Computed values

| crystal | symmetry | case | functional | computed energy band gap [eV] | measured |
|---|---|---|---|---|---|
| ZnAl2P2I2 | R3m | under an applied pressure of 1 GPa | rVV10 | 0.0 | - |
| KYS2 | R-3m | - | HSE06 | 3.4 | KYS2 (R-3m): band gap = 4.01 eV (doped, band edge in photoluminescence excitation) |
| PtNi3Si4 | Pm | (001) plane strained biaxially by -2.4% | TPSS | 0.0 | - |
| B1 barium monoselenide | - | - | WC+SOC | 1.8 | band gap = 3.7 eV |